DFT results

| Formula | Space group | System | Theory | Remark | Result | expt. |
|---|---|---|---|---|---|---|
| C18H14O2S2 | P-1, No. 2 | at p = 4 GPa | OFR2 | doubtful | orientationally averaged effective hole mass (harmonic average) 1.270 m0 | - |
| Au3NO3Se | R3c | - | HLE17 | - | orientationally averaged effective hole mass (harmonic average) 1.315 m0 | - |
| Ta2NiO6 | Cmmm, No. 65 | - | r²SCAN | not the ground state | orientationally averaged effective hole mass (harmonic average) 2.782 m0; largest local spin magnetic moment μ_spin 1.671 μB; median optical excitation energy 6.699 eV; ΔE relative to the P42/mnm configuration 51.16 meV atom⁻¹ | Ta2NiO6 (P42/mnm): ordered moment = 1.6 μB (for Ni, 1.5 K, neutron powder diffraction) |
| α-WO3 | P4/ncc, No. 130 | - | PBEsol | doubtful: the cell's symmetry or starting geometry may have kept it from a lower structure | orientationally averaged effective hole mass (harmonic average) 1.600 m0; median optical excitation energy 4.289 eV | - |
| Xe | Im-3m, No. 229 | - | HSE06+D3 | doubtful | orientationally averaged effective hole mass (harmonic average) 2.027 m0 | - |
| Zn3MgS4 | P3m1, No. 156 | - | LDA+U | - | orientationally averaged effective hole mass (harmonic average) 0.467 m0 | - |
| InK3F6 | I4/m, No. 87 | - | PBEsol | doubtful | orientationally averaged effective hole mass (harmonic average) 4.550 m0 | - |
| C6FI2N3O6 | C2 | at 0.5 GPa | HISS | doubtful | orientationally averaged effective hole mass (harmonic average) 8.245 m0 | - |
| polar orthorhombic ZrO2 | - | [010]–[100] shear strain: +3% | r²SCAN | - | orientationally averaged effective hole mass (harmonic average) 2.052 m0; E(ε) − E(0) 3.923 meV atom⁻¹; shear stress component 3.659 GPa | - |
| Ga4TeS3 | C2/m, No. 12 | P1 configuration, 50% heteroatomic pairs | rev-vdW-DF2 | - | orientationally averaged effective hole mass (harmonic average) 0.313 m0; ΔE relative to the Cm configuration -12.08 meV atom⁻¹ | - |
| TaYbO4 | I41/amd, No. 141 | - | HLE17 | 4f levels left out | orientationally averaged effective hole mass (harmonic average) 4.794 m0 | - |
| Zn2Pb2S3Te | Amm2, No. 38 | - | PBEsol | doubtful: the gap is so narrow that the bands may be inverted | orientationally averaged effective hole mass (harmonic average) 0.483 m0 | - |
| Bi2MgO6 | P-31m, No. 162 | - | PBEsol | doubtful | orientationally averaged effective hole mass (harmonic average) 3.525 m0 | - |
| Bi2SrO4 | C2/m, No. 12 | (100) biaxial strain, ε = -2% | BLYP+D3 | - | orientationally averaged effective hole mass (harmonic average) 1.820 m0 | - |
| CdAgTlS2 | P2/c, No. 13 | - | r²SCAN | - | orientationally averaged effective hole mass (harmonic average) 0.943 m0 | - |
| Ga4SnTe7 | Pc, No. 7 | - | PBEsol | - | orientationally averaged effective hole mass (harmonic average) 0.411 m0 | - |
| Sc2GeO5 | C2/c, No. 15 | +2% axial strain in the [010] direction | WC | doubtful | orientationally averaged effective hole mass (harmonic average) 2.634 m0 | - |
| C8H12O4 | P-1 | at 6 GPa | optB88-vdW | - | orientationally averaged effective hole mass (harmonic average) 2.086 m0 | - |
| Ag3AlGa2S6 | P31c | +1.6% uniaxial strain along [11-20] | PBEsol | doubtful | orientationally averaged effective hole mass (harmonic average) 0.599 m0 | - |
| AgPO3 | R-3 | on the lattice of AgVO3 | LDA | doubtful | orientationally averaged effective hole mass (harmonic average) 1.517 m0 | - |
| GaAlAu2Se4 | I-4, No. 82 | - | HLE17 | - | orientationally averaged effective hole mass (harmonic average) 0.235 m0; median optical excitation energy 4.478 eV | - |
| AlInSe2 | I-42d, No. 122 | at p = 2 GPa | r²SCAN | - | orientationally averaged effective hole mass (harmonic average) 0.427 m0 | - |
| Sn4HfSe10 | P-3m1, No. 164 | (0001) biaxial strain, ε = +0.75% | r²SCAN+D3(BJ) | - | orientationally averaged effective hole mass (harmonic average) 0.778 m0; E(ε) − E(0) 1.166 meV atom⁻¹; direction-averaged in-plane stress σip (positive for tension) 0.982 GPa | - |
| C10H10O4Te2 | P-1, No. 2 | - | r²SCAN+D4+SOC | - | orientationally averaged effective hole mass (harmonic average) 1.273 m0 | - |
| Y2ZnGeN4 | I-42m, No. 121 | - | r²SCAN | - | orientationally averaged effective hole mass (harmonic average) 1.609 m0 | - |
| SiTe | Cmc21 | +0.75% uniaxial strain along [001] | rev-vdW-DF2 | doubtful | orientationally averaged effective hole mass (harmonic average) 0.347 m0 | - |
| Bi4CsTe6 | C2/m, No. 12 | (100) biaxial strain, ε = +2% | PBEsol | - | orientationally averaged effective hole mass (harmonic average) 0.159 m0; E(ε) − E(0) 5.699 meV atom⁻¹; direction-averaged in-plane stress σip (positive for tension) 1.196 GPa | - |
| α-CF4 | - | at p = 8 GPa | PBEsol+D3(BJ) | doubtful | orientationally averaged effective hole mass (harmonic average) 7.950 m0 | - |
| GeSn3S7Se | R3m, No. 160 | cell parameters taken from HfSn3S7Se | r²SCAN | doubtful | orientationally averaged effective hole mass (harmonic average) 0.946 m0 | - |
| C6H11NSe5 | P1, No. 1 | at p = 4 GPa | r²SCAN+D3(BJ)-ATM | doubtful | orientationally averaged effective hole mass (harmonic average) 2.194 m0 | - |
| Hf3Y4Si3O18 | Cm, No. 8 | cell parameters taken from Y4Hf3Ti3O18 | HSE06 | doubtful | orientationally averaged effective hole mass (harmonic average) 2.013 m0 | - |
| PbRuNbLi | F-43m, No. 216 | - | LDA | - | orientationally averaged effective hole mass (harmonic average) 0.609 m0; GH 58.13 GPa; VRH-averaged elastic modulus E 156.1 GPa; elastic stiffness constant C11 222.5 GPa; elastic stiffness constant C12 136.7 GPa | - |